First-principles data

With HSE06, we obtain for VPd2Au (space group P4/mmm) ([100] axis strained uniaxially by +0.75%) a cell volume per atom of 15 Å^3/atom.
Calculations on ScRh2In (space group Fm-3m) with HSE06 (remark: without LO-TO splitting) yield a top zone-centre optical mode of 238 1/cm.
With vdW-DF3-opt1, we obtain for TiRhPdCu (space group Pmmm) a cell volume per atom of 14 Å^3/atom.
Calculations on Y2GeS (space group R-3m) with HSE06 yield a cell volume per atom of 24 Å^3/atom.
With rVV10, we obtain for Bi2InSbTe6 (space group Cm) a ΔE_f of -0.2 eV/atom.
Calculations on antiferrodistortive SrTiO3 (+3.6% shear deformation between [110] and [001]) with r²SCAN+rVV10 yield a calculated band gap of 2.3 eV. In experiments on unstrained SrTiO3 (perovskite, I4/mcm), the band gap is 3.26 eV (single crystal, 3 K, optical absorption).
With PBEsol, we obtain for Al4NPAs2 (space group P-42m) (remark: without LO-TO splitting) a top zone-centre optical mode of 502 1/cm.
With r²SCAN-L, we obtain for LiCdSeI (space group R3m) a calculated band gap of 1.7 eV.
With OFR2, we obtain for TiAu2Zn (space group P4/mmm) a ΔE_f of -0.3 eV/atom.
Calculations on AgCd2AlTe4 (space group I-42m) (+3% biaxial strain in the (001) plane) with PET-OMAD-S (machine-learned potential) yield an E(ε) − E(0) of 6.974 meV atom⁻¹ and a ⟨σ_∥⟩ (tension positive) of 1.088 GPa.
With r2SCAN, we obtain for ordered Mg0.5Zn0.5GeAs2 (space group I-4) (remark: without LO-TO splitting) a top zone-centre optical mode of 311 1/cm.
With DD-r²SCANH, we obtain for cubic Hf3N4 a calculated lowest direct band-gap energy E_dir of 1.883 eV. When it is measured, the band gap is 1.8 eV (cubic (c-Hf3N4)).
With HSE06, we obtain for K4H2ClBr (space group P2/m) (-1.5% (001) biaxial strain) a calculated band gap of 4.7 eV.
Calculations on SnPbSi2O8 (space group P2/m) with PET-OMAD-S (machine-learned potential) (remark: without LO-TO splitting) yield a top zone-centre optical mode of 865 1/cm.
Calculations on Mg3ZnO4 (space group P-6m2) (+0.75% biaxial strain in the (0001) plane) with r2SCAN yield a cell volume per atom of 11 Å^3/atom.
Calculations on CsRbN3I (space group P4212) with PBEsol (remark: doubtful) yield a direction-averaged hole mass m_h (harmonic mean) of 1.323 m₀.